Simulation summary

Ag<sub>2</sub>HgSiTe<sub>3</sub>Se (P1, triclinic) / DFT-HSE06 / calculated direct band gap: 1.20 eV
RbBS<sub>3</sub> (P2<sub>1</sub>/c, monoclinic) / DFT-HSE06 / calculated direct band gap: 3.59 eV
Lu3AlO6 (R-3) / DFT-HSE06 / calculated direct band gap: 6.31 eV / calculated E<sub>g</sub> (with SOC): 6.11 eV
NaNbO<sub>2</sub> (P6<sub>3</sub>/mmc, hexagonal) / DFT-HSE06 / calculated direct band gap: 2.41 eV / calculated E<sub>g</sub> (with SOC): 2.27 eV
Sr3Ge2O7 (I4/mmm) / DFT-HSE06 / calculated direct band gap: 4.00 eV / ρ<sub>calc</sub>: 5.95 g cm⁻³ / decomposition energy (negative if stable): 101 meV per atom
wurtzite indium nitride (P6<sub>3</sub>mc, hexagonal) / HSEsol / calculated direct band gap: 0.74 eV / calculated E<sub>g</sub> (with SOC): 0.73 eV / ρ<sub>calc</sub>: 7.08 g cm⁻³; vs lab value: band gap = 0.7 eV (photoluminescence), band gap = 0.7 eV (approximate), density = 6.78 g/cm³ (wurtzite)
PrCdAsO (P4/nmm, tetragonal) / HSE06+D3 (remark: 4f levels left out) / calculated direct band gap: 1.91 eV / calculated E<sub>g</sub> (with SOC): 1.76 eV
copper indium telluride (I-42d, tetragonal) / DFT-r2SCAN / calculated direct band gap: 0.43 eV; vs lab value: band gap = 1.06 eV
BiRhTe (P2<sub>1</sub>3, cubic) / DFT-HSE06 / calculated direct band gap: 0.63 eV / calculated E<sub>g</sub> (with SOC): 0.28 eV
CdZnS<sub>2</sub> (P-4m2, tetragonal) / DFT-HSE06 / calculated direct band gap: 2.58 eV / calculated E<sub>g</sub> (with SOC): 2.56 eV
Bi<sub>3</sub>AsTe<sub>3</sub> (R3m, rhombohedral) / HSE06+D3 / calculated direct band gap: 0.17 eV / calculated E<sub>g</sub> (with SOC): 0.00 eV / ρ<sub>calc</sub>: 8.46 g cm⁻³ / decomposition energy (negative if stable): 27 meV per atom
Ag<sub>2</sub>CdSiSe<sub>2</sub>S<sub>2</sub> (C2, monoclinic) / DFT-HSE06 / calculated direct band gap: 1.90 eV / calculated E<sub>g</sub> (with SOC): 1.75 eV
Cu<sub>2</sub>AlBS<sub>4</sub> (I-4, tetragonal) / DFT-HSE06 / calculated direct band gap: 2.98 eV
AlN (F-43m) / DFT-HSE06 / calculated direct band gap: 5.59 eV; vs lab value: AlN (F-43m): smallest direct gap = 5.93 eV (film, spectroscopic ellipsometry)
LuInO<sub>3</sub> (P6<sub>3</sub>cm, hexagonal) / DFT-HSE06 / calculated direct band gap: 3.55 eV / calculated E<sub>g</sub> (with SOC): 3.33 eV
AgSbTeO<sub>2</sub>F<sub>6</sub> (P2<sub>1</sub>/c, monoclinic) / DFT-HSE06 / calculated direct band gap: 3.91 eV
Ba<sub>2</sub>MgMoO<sub>6</sub> (Fm-3m, cubic) / DFT-HSE06 / calculated direct band gap: 3.51 eV; vs lab value: band gap = 2.7 eV (powder, diffuse reflectance)
olivine-type Mg<sub>2</sub>GeS<sub>4</sub> / DFT-HSE06 / calculated direct band gap: 3.59 eV
orthorhombic HoRhO<sub>3</sub> / DFT-HSE06 (remark: 4f levels left out) / calculated direct band gap: 2.70 eV
VMo<sub>2</sub>O<sub>6</sub> (P4<sub>2</sub>/mnm, tetragonal) / DFT-HSE06 / calculated direct band gap: 0.80 eV / ρ<sub>calc</sub>: 5.87 g cm⁻³
BiSb3Te3S3 (Cm) / DFT-HSE06 / calculated direct band gap: 0.55 eV
β-nickel oxalate / DFT-HSE06 / calculated direct band gap: 5.05 eV
monoclinic ferric arsenate (P2<sub>1</sub>/c, monoclinic) / DFT-HSE06 / calculated direct band gap: 4.18 eV / ρ<sub>calc</sub>: 4.26 g cm⁻³ / decomposition energy (negative if stable): 12 meV per atom; vs lab value: density = 4.32 g/cm³ (monoclinic, single crystal, specific gravity)
CuSbS<sub>3</sub> (P2<sub>1</sub>/c, monoclinic) / DFT-HSE06 / calculated direct band gap: 1.78 eV